Computed values

B2 AlCo, lattice parameters set to CoFe values by r2SCAN → density of states within about 0.2 eV of the Fermi level 0.387 states/eV per atom, spin polarisation near the Fermi level 61.51 %, largest spin moment on one atom 0.193 μB
FeCr2S4 in Fd-3m, -1.2% uniaxial strain along [110] by PBEsol → net magnetic moment 0.29 μB per atom [measured: unstrained FeCr2S4 (spinel, Fd-3m): saturation moment per atom 0.227 μB]
Al3GaInP5 in Imm2, (010)-plane biaxial strain: -2.4% by PBEsol → volume 20.6 Å³ per atom
NbAs2 in C2/m by r2SCAN → volume 18.2 Å³ per atom [measured: volume 18.01 Å³/atom (295 K, diffraction)]
Al2InScO6 in R3, (11-20)-plane biaxial strain: -1% by HSE06 → calculated smallest direct gap 5.263 eV
cubic perovskite TiPbO3, Pmmm initial structure by PBEsol → formation energy -2.38 eV per atom [measured: TiPbO3 (distorted CaTiO3 type, P4mm): formation enthalpy -286.5 kcal/mol (298 K)]
ZrSiC2 in P3m1 by PET-MAD-S 1.6 (machine-learned potential) → elastic constant C44 40.82 GPa, Poisson's ratio (Hill average) 0.307, longitudinal speed of sound in a polycrystal 7.632 km/s, transverse speed of sound in a polycrystal 4.031 km/s, elastic Debye temperature 565.0 K
LiInO in P4/mmm by AM05 → volume 13.4 Å³ per atom
WMo3S3Se5 in P3m1, -1.5% biaxial strain in the (0001) plane by PBE+D3(BJ) → volume 18.3 Å³ per atom
PbGe7 in Pmm2 by PBE → density 5.698 g/cm³, mean distance to the nearest neighbour 2.534 Å, lattice constant a 4.166 Å, lattice constant b 8.402 Å, lattice constant c 5.958 Å, mean distance from the Pb site to its 4 nearest neighbours 2.720 Å
ordered GaTe0.5Se0.5 in R3m by LDA → bulk modulus 30 GPa
AlGaIn2P4 in Fmm2 by PBE → calculated band gap 1.23 eV [measured: Al0.25Ga0.25In0.5P (alloy, F-43m): band gap 2.25 eV (disordered alloy, at direct-indirect crossover composition)]
ScInGa2O6 in R3, +1% biaxial strain in the (0001) plane by MACE-MPA-0+D3(BJ) (machine-learned potential) → energy relative to the unstrained cell 2.485 meV/atom, mean in-plane stress, positive in tension 3.581 GPa
VHfSe2Te2, free-standing 2D crystal, lattice parameters set to HfTaSe2Te2 values by PBE → density of states within about 0.2 eV of the Fermi level 0.469 states/eV per atom, spin polarisation near the Fermi level 67.31 %, largest spin moment on one atom 1.850 μB
ordered Sn0.875Si0.125 in P3m1, +1.5% biaxial strain parallel to (10-10), zero out-of-plane strain by PBE0 (remark: doubtful: the step to a band edge, which was taken from another method's bands, may not hold here) → calculated band gap 0.29 eV
WSnSe4 in P2/m by rev-vdW-DF2 → density 7.136 g/cm³, mean distance to the nearest neighbour 2.580 Å, lattice constant a 5.799 Å, lattice constant b 3.587 Å, lattice constant c 6.929 Å, β of the conventional cell 93.12 °